At the r2SCAN meta-GGA level, CsCl-type ZnY shows a bulk modulus of 66 GPa. Experimentally, it has a bulk modulus of 64.2 GPa (single crystal, from single-crystal elastic constants).
According to HSE06 hybrid DFT, CaIr₂In₇ (I4/mmm) has a bulk modulus of 74 GPa.
At the SevenNet-l3i5 (machine-learned potential) level, ScPdGa (P-6m2) shows a bulk modulus of 108 GPa.
At the PET-OMat-S (machine-learned potential) level, MoPt₅ (P4/mmm) shows a bulk modulus of 242 GPa.
At the DFT (PBEsol) level, RePd₂Co (I4/mmm) shows a bulk modulus of 282 GPa.
According to PET-OMAD-S (machine-learned potential), Cu₄CdAl (C2/m) has a bulk modulus of 122 GPa.
At the r2SCAN meta-GGA level, Mn₄Co₃Pd (P4/mmm) shows a bulk modulus of 178 GPa.
At the r2SCAN meta-GGA level, TaMo₃ (Fm3̄m) shows a bulk modulus of 258 GPa.
At the PET-OMat-S (machine-learned potential) level, Pb₂TiTaO₆ (P4/mmm) shows a bulk modulus of 172 GPa.
At the EAM (force field) level, Fe2PtCu2Ni2 (C2/m) shows a bulk modulus of 159 GPa.
According to r2SCAN meta-GGA, V₈Ru₃Pd (P4/mmm) (remark: doubtful) has a bulk modulus of 223 GPa.
At the r2SCAN meta-GGA level, CdAl₂O₄ (Imma) shows a bulk modulus of 198 GPa.
According to DFT (PBEsol), BaSrNi₂Rh₄In₈ (P2/m) has a bulk modulus of 72 GPa.
At the SevenNet-l3i5 (machine-learned potential) level, Be₂HgZn₂Se₅ (R3m) shows a bulk modulus of 55 GPa.
At the MACE-MPA-0 (machine-learned potential) level, Ir₇Ni₂ (P3̄1m) (with the lattice vectors of Co₇Ni₂) shows a bulk modulus of 1073 GPa.
At the MACE-MPA-0 (machine-learned potential) level, CuInSiTe₄ (I4̄) shows a bulk modulus of 28 GPa.
At the DFT (PBEsol) level, LiCu₃ZrTe₄ (P4̄3m) shows a bulk modulus of 43 GPa.
At the HSE06 hybrid DFT level, SrSbO3 (C2/m) shows a bulk modulus of 143 GPa.
At the SevenNet-l3i5 (machine-learned potential) level, Mg₂Co₂Sn (P4/mbm) shows a bulk modulus of 77 GPa.
At the PET-OMat-S (machine-learned potential) level, Mn₆NiAl (Pm3̄) shows a bulk modulus of 167 GPa.
At the MACE-MPA-0 (machine-learned potential) level, Mn₃Ga₄ (Immm) shows a bulk modulus of 83 GPa.
According to SevenNet-l3i5 (machine-learned potential), Cu₂ScInO₄ (R3̄m) has a bulk modulus of 125 GPa.
At the PET-OMAD-S (machine-learned potential) level, Rb₃KZn₂Pb₂ (Pm) shows a bulk modulus of 11 GPa.
According to MACE-MPA-0 (machine-learned potential), BeZn₂Se₂Te (P3m1) has a bulk modulus of 60 GPa.
At the DFT (PBEsol) level, CoPd₇ (Fm3̄m) shows a bulk modulus of 204 GPa.
At the PET-OMat-S (machine-learned potential) level, MnGa₂PO₈ (Cmmm) shows a bulk modulus of 172 GPa.
According to DFT (PBEsol), CsNa₂Bi (Fm3̄m) has a bulk modulus of 17 GPa.
At the r2SCAN meta-GGA level, CaYSe₂ (P4/mmm) shows a bulk modulus of 68 GPa.
At the SevenNet-0 (machine-learned potential) level, Zr₆O₂N (P3̄1m) (with the lattice vectors of Zr₆C₂N) shows a bulk modulus of 138 GPa.
At the PET-OMAD-S (machine-learned potential) level, AuCu₂AsSe₄ (P4̄2m) shows a bulk modulus of 56 GPa.
At the r2SCAN meta-GGA level, B₃NP₂ (P3m1) shows a bulk modulus of 200 GPa.
According to DFT (PBEsol), NiPbBr₆ (R3̄) has a bulk modulus of 30 GPa.